Computed values

r²SCAN predicts that BiInKSb2P (Pnma) has a density ρ of 5.36 g/cm3 and a cohesive energy of 2.64 eV/atom.
r²SCAN predicts that ScZn2KO4 (R-3m) has a shear modulus of 59 GPa and a Young modulus of 152 GPa.
r²SCAN gives Ag2CrIO6 (R3) a density ρ of 6.28 g/cm3, a decomposition energy (negative if stable) of 90 meV per atom and a cohesive energy of 3.57 eV/atom.
PBEsol, with HSE06's band energies gives Sn2BaTe3 (P-3m1) (carriers: both) an acoustic phonon contribution to electron resistivity (to the nearest 5%) of 5 %, a m*_DOS (electrons, HSE06 bands) of 0.24 m_0, a hole mobility μh along the most favorable axis, calculated with full matrix elements of 260 cm² V⁻¹ s⁻¹, a μh ⊥ c (tetragonal, trigonal or hexagonal) of 260 cm² V⁻¹ s⁻¹, a hole mobility parallel to the c axis of a uniaxial crystal of 110 cm² V⁻¹ s⁻¹ and a weighted hole mobility μ(m*_DOS/me)^(3/2) of 25 cm² V⁻¹ s⁻¹.
r²SCAN predicts that HfZr2Ta2O11 (Pnna) has a bulk modulus B0 of 150 GPa.
AMSET without the carriers' screening of phonons (r2SCAN's bands fitted to HSE06's, with spin-orbit coupling) predicts that marcasite-type RuTe2 (Pnnm) (temperature: 900, bands: hse06, carriers: electrons, doping: 19) has a μn at 900 K from AMSET of 17 cm² V⁻¹ s⁻¹, an AMSET electron mobility along the second-best axis at 900 K of 18 cm² V⁻¹ s⁻¹, a relative contribution of polar optical phonons to electron scattering in the pure crystal at 900 K of 82 %, an inverse electron lifetime due to polar phonons in the impurity-free crystal at 900 K of 90.1 per ps, an electron mobility at n = 10¹⁹ cm⁻³ and 900 K (AMSET) of 16 cm² V⁻¹ s⁻¹ and an electron conductivity σn at 900 K (10¹⁹ electrons/cm³, AMSET) of 25 S/cm.
In experiments on Co2Mn0.5Ti0.5Ge (alloy, Fm-3m), the saturation moment per atom is 0.85 μB (low temperature compared to Tc, SQUID magnetometry). r²SCAN gives TiMnCo4Ge2 (I41/amd) a maximum on-site magnetic moment of 3.32 μB, a magnetisation μ0M of 0.86 T, a magnitude of the spin polarization at the Fermi level of 100 % and a magnetic energy difference ΔE = E_other − EFM (lowest-energy other order) of 129 meV per magnetic atom.
r2SCAN+rVV10 gives RuLa2CN2 (Immm) a shear modulus of 81 GPa and a Young modulus of 208 GPa.
r²SCAN predicts that MgCsBr3 (Pm-3m) has a formation energy per atom of -1.86 eV/atom.
r²SCAN predicts that the (10-10) surface of Zr3BSe2 (P63/mmc) has a vacuum work function of 3.91 eV.
In the lab, SnCoMn2 (F-43m) shows a saturation moment per atom of 0.745 μB (polycrystal, 5 K, SQUID). r²SCAN gives SnCoMn2 (Imm2) a magnetic moment of 0.00 μB per atom.
r2SCAN, harmonic predicts that Ta3W2B12 (R-3m) has a lowest zone-centre optical mode frequency calculated with r2SCAN (negative if imaginary) of 135 1/cm, a highest Γ-point phonon frequency without LO-TO splitting (r2SCAN) of 912 1/cm, a softest cell-doubling zone-boundary phonon in r2SCAN (imaginary frequencies given as negative) of 86 1/cm, a softest unstable phonon frequency calculated with the r2SCAN functional (negative, or 0 if there is none) of 0 1/cm, a r²SCAN maximum phonon frequency ω_max of 929 1/cm and a r²SCAN mean phonon frequency of 505 1/cm.
r2SCAN+rVV10 gives a (0001)-oriented surface of Sb3Te2 (R-3m) a surface energy σ of 0.27 J/m².
r²SCAN predicts that HBO2 (Pna21) has a clamped-ion dielectric permittivity ε(∞) of 2.75, a lowest optical phonon frequency at Γ of 197 1/cm and a frequency of the highest optical mode at the Γ point (LO–TO splitting included) of 3550 1/cm.
HSE predicts that BiTeF (P4/nmm) has a calculated min. direct gap of 0.87 eV.
r²SCAN predicts that Ta2BBi (Cmcm) has a density ρ of 13.03 g/cm3, a decomposition energy (negative if stable) of 180 meV per atom, a cohesive energy of 6.34 eV/atom and an electronic DOS g(EF) of 0.46 per eV per atom.